DFT results

Bi3ScSb2S9 (No. 156)
functional: r2SCAN+D3(BJ)
mean atomic volume: 24.6 Å^3/atom

AlGa6PSb6 (No. 44)
functional: r2SCAN
mean atomic volume: 27.5 Å^3/atom

Mn2PbCl6 (No. 162), +1% axial strain in the [0001] direction
functional: PET-OMat-S (machine-learned potential)
mean atomic volume: 26.4 Å^3/atom

nickel germanide (NiGe) (No. 194)
functional: r2SCAN
mean atomic volume: 13.7 Å^3/atom
experimental value: NiGe (Pnma): volume 13.40 Å³/atom (diffraction)

NiY8 (No. 189)
functional: PBEsol
mean atomic volume: 28.0 Å^3/atom

ZrMgLiNaSe4 (No. 10)
functional: CHGNet 0.3.0 (machine-learned potential)
mean atomic volume: 22.6 Å^3/atom

Pb2Mg2P3As (No. 5)
functional: LDA
mean atomic volume: 26.5 Å^3/atom

CaPb3Ge2O8 (C2), +1% uniaxial strain along [010]
functional: r2SCAN
mean atomic volume: 15.4 Å^3/atom

CeK3P2S8 (No. 14)
functional: PBEsol
mean atomic volume: 25.6 Å^3/atom
experimental value: volume 26.32 Å³/atom (diffraction)

ZrTiN2 (No. 12)
functional: LDA
mean atomic volume: 10.4 Å^3/atom

ZrHf2Pb2O8 (No. 12), 5 GPa
functional: PET-OMat-S (machine-learned potential)
mean atomic volume: 15.2 Å^3/atom

Zn5Cd3S6Te2 (No. 156)
functional: Stillinger-Weber (force field)
mean atomic volume: 23.8 Å^3/atom

ZnCaBaSe3 (No. 1), P1-ordered, unlike-pair fraction 61%
functional: PBEsol
mean atomic volume: 27.4 Å^3/atom

Hf2Ge (No. 140), +1.6% (110) biaxial strain
functional: r2SCAN
mean atomic volume: 19.6 Å^3/atom

Zn2Hg2SSe3 (No. 160)
functional: PBEsol
mean atomic volume: 24.7 Å^3/atom

IrRh2Co2Pt3 (Fmmm)
functional: PBEsol
mean atomic volume: 13.5 Å^3/atom

C8H5BrN2O6 (No. 2)
functional: rVV10
mean atomic volume: 11.3 Å^3/atom

InCuNi2 (No. 225)
functional: r2SCAN
mean atomic volume: 12.9 Å^3/atom

MoTiSi6C8 (No. 160)
functional: PET-OMat-S (machine-learned potential)
mean atomic volume: 11.1 Å^3/atom

Hf7TaN4 (No. 156)
functional: HSE06
mean atomic volume: 15.2 Å^3/atom

MoNbTa4 (No. 38)
functional: MACE-MPA-0 (machine-learned potential)
mean atomic volume: 17.8 Å^3/atom

AgNaBeSiSe4 (No. 82), I-4-ordered, unlike-pair fraction 33%
functional: r2SCAN
mean atomic volume: 23.1 Å^3/atom

Pb3Mg3SSe5 (P3m1)
functional: r2SCAN
mean atomic volume: 24.4 Å^3/atom

Sn2AlGaBa3 (No. 44)
functional: BEEF-vdW
mean atomic volume: 36.3 Å^3/atom

Al3GaIn3As7 (No. 160)
functional: r2SCAN
mean atomic volume: 25.2 Å^3/atom

SnIBr2 (No. 12), -1% (001) biaxial strain
functional: r2SCAN+D3(BJ)
mean atomic volume: 42.2 Å^3/atom

Al2GaP3 (No. 9), +1% axial strain in the [100] direction
functional: HSE06
mean atomic volume: 20.5 Å^3/atom

HfZr3Mo2Ge4 (Amm2)
functional: r2SCAN
mean atomic volume: 17.7 Å^3/atom

HfAg2S2Se (No. 12)
functional: HSE06
mean atomic volume: 23.2 Å^3/atom

NbMoSe4 (Pmmn)
functional: GFN1-xTB (tight binding)
mean atomic volume: 19.0 Å^3/atom

KInS2 (C2)
functional: r2SCAN
mean atomic volume: 35.0 Å^3/atom
experimental value: KInS2 (C2/c): volume 27.91 Å³/atom (diffraction)

AlNi4W (No. 216)
functional: PBEsol
mean atomic volume: 11.7 Å^3/atom